Computed values

Experiment gives Ba2BiTaO6 (R-3) a band gap of 3.2 eV (film, 40 nm, optical absorption). Calculations on rhombohedral Ba2BiTaO6 ((0001) biaxial strain, ε = -1%) with DFT-PBEsol yield a calculated minimum direct energy gap of 2.526 eV.
Calculations on CdHgBr4 (space group P-4m2, tetragonal) ((001) biaxial strain, ε = +1.5%) with PBE+D3(BJ) yield a calculated minimum direct energy gap of 1.664 eV.